Mg4Zn11FeSe8Te8 [No. 156] by r²SCAN -> largest single-site spin moment (m_max) 3.401 μB
TbAl2Ge2 [No. 164] by GGA-PBEsol -> V/N 20 A^3/atom; vs experiment: volume = 20.72 Å³/atom (diffraction)
ordered SiS1.5Se0.5 [No. 8], Cl_S (site 2 of 3), 1 of 24 replaced by evGW0@r²SCAN -> computed largest eigenvalue gap in the neighborhood of the Fermi level 2.783 eV, computed energy separation between the highest filled and lowest empty states 1.780 eV
PdAgZnIn [No. 216] by vdW-DF2 -> density of states within about 0.4 eV of the Fermi energy 0.301 states/eV per atom
Ca2CdI6 [No. 162], nanosheet, thickness 1 layer by rVV10 (remark: doubtful) -> conduction-band effective mass 0.89 mₑ
Mg3S2Se [No. 9], (010) slab, 6.1 Å thick film by GGA-PBEsol -> IP 6.0 eV
PbCdI4 [No. 12], nanosheet, 2 monolayers by vdW-DF-cx -> computed minimum direct energy gap 2.454 eV
Zr2MoSi6 [No. 21], neutral V_Si (next to 3 Mo, 5 Si and 2 Zr), 36-site supercell by r²SCAN -> mean outward NN displacement Δr around the defect -0.006 Å, largest host-atom relaxation distance 0.148 Å